DFT results

DFT (PBEsol) gives a (110) film of ZrSnS4 (about 8 Å thick ({100} on the underlying cubic axes)) a lattice constant a of 7.340 Å, a lattice constant b of 7.340 Å, a mean distance to the nearest neighbour of 2.442 Å and a height between the outermost atoms of 5.973 Å.

hybrid DFT (HSE06) gives ScTaO4 (I-4m2, No. 119) a calculated band gap of 4.2 eV.

DFT (PBEsol) gives MgCd3S2Se2 (010) (Cm, No. 8) (10.5 Å thick) an electron affinity of 4.2 eV.

DFT (PBEsol) gives the point defect V_N^0 (site 1 of 3) in Ta2Mo2CN3 (P3m1, No. 156) (calculated in a cell of 32 atoms) a density of states within about 0.4 eV of the Fermi level of 0.417 states/eV per atom.

HSE06@PBE predicts that an isolated sheet of t-BaSnF4 (2-layer stack) has a calculated band gap of 4.4 eV.

DFT (r2SCAN) predicts that the (100) surface of Hf4PtCd (C2/m) (5.6 Å film) (remark: doubtful: it includes the strain energy of another functional's geometry) has a surface energy of 2.8 J/m2.

HSE06@PBE predicts that an isolated sheet of In2SeS (P-3m1, No. 164) (thickness 1 layer) (remark: doubtful) has an electron affinity of 4.3 eV.

PBE+D3 predicts that CuP2 (001) (P21/c, No. 14) (13.9 Å thick) (remark: doubtful: it includes the strain energy of another functional's geometry) has a surface energy of 1.5 J/m2.

DFT (r2SCAN) predicts that the point defect Cl_Br in vacancy-ordered double perovskite K2OsBr6 (site fraction 1/24) (remark: doubtful: the result may have an error that comes from the set-up or the analysis) has a density of states within about 0.4 eV of the Fermi level of 0.312 states/eV per atom.

SCAN predicts that bcc Mo (001) (11.0 Å thick) (remark: doubtful: it includes the strain energy of another functional's geometry) has a surface energy of 3.6 J/m2. Experiment gives Mo (bcc, Im-3m) a mean surface energy of 2.2 J/m².

DFT (r2SCAN) predicts that the (010) surface of ZnGeN2 (P21/c) (9.6 Å film) (remark: doubtful: it includes the strain energy of another functional's geometry) has a surface energy of 1.5 J/m2.

DFT (PBEsol) gives the point defect V_As^0 (site 2 of 2) in Al2PAs (P3m1, No. 156) (calculated in a cell of 32 atoms) (remark: doubtful: the moment doesn't fit the electron count, so bands are partly filled on this k-mesh) a calculated widest gap near the Fermi level of 0.399 eV and a calculated gap between filled and empty levels of 0.000 eV.

r2SCAN+D3(BJ) predicts that an isolated sheet of SnPt2S6 (P-31m, No. 162) (2-layer stack) has an electron affinity of 4.6 eV.

PET-MAD-S 1.6 (machine-learned potential) predicts that the point defect V_Te^0 (site 1 of 2) in Cd4SSeTe2 (Pm, No. 6) (32-site supercell, all Δμ = 0 relative to the elemental phases) has a formation energy of 2.0 eV.

DFT (PBEsol) predicts that MoGeSi (110) (I4mm, No. 107) (9.2 Å thick) has a work function of 4.3 eV.

DFT (r2SCAN) predicts that WZ InP has a lattice constant a of 4.169 Å, a lattice constant c of 6.845 Å, a density of 4.699 g/cm³, a mean distance to the nearest neighbour of 2.556 Å and a shortest distance between two atoms of 2.556 Å. As measured, InP (F-43m) has a density of 4.79 g/cm³ (300 K). As measured, InP (P63mc) has a = 4.142, c = 6.801 Å (nanostructure, X-ray diffraction).

r2SCAN+rVV10 predicts that MnFe2Pt4Ni5 (P4mm, No. 99) has a density of states within about 0.4 eV of the Fermi level of 0.557 states/eV per atom, a spin polarisation near the Fermi level of -40.45 % and a largest spin moment on one atom of 3.791 μB.

DFT (PBE) predicts that Ge3Sn3P5N3 (P-6, No. 174) has a density of states within about 0.4 eV of the Fermi level of 0.217 states/eV per atom.

DFT (r2SCAN) gives CaMgMn3O8 (Cm, No. 8) (remark: doubtful) a mean electron effective mass of 2.30 m_e.

DFT (PBEsol) gives an isolated sheet of NbWS4 (Pm, No. 6) (thickness 1 layer) a work function of 6.0 eV.

PW91 predicts that the (100) surface of rutile SnO2 (P42/mnm) (12.0 Å film) has an electron affinity of 6.9 eV. When SnO2 (P42/mnm) is measured, the electron affinity is 4.8 eV.

HSE06@PBE predicts that K2PdCl4 (P4/mmm, No. 123) has a calculated gap between filled and empty levels of 2.988 eV.

SevenNet-l3i5 (machine-learned potential) predicts that the point defect Ag_Ge in rutile GeO2 (P42/mnm, No. 136) (1-in-8 doping, with -2% equibiaxial strain parallel to (001)) has a substitution energy of 7.1 eV.

DFT-LDA predicts that CoCrS2Br2 (Pmm2, No. 25) has a largest spin moment on one atom of 2.744 μB.